Simulation summary

1. VMoCr₂Ge (No. 160): r2SCAN V/N 13.5 Å³ per atom
2. 10H-carborundum (No. 156): PBE V/N 10.6 Å³ per atom; vs experiment: volume 10.34 Å³/atom (diffraction)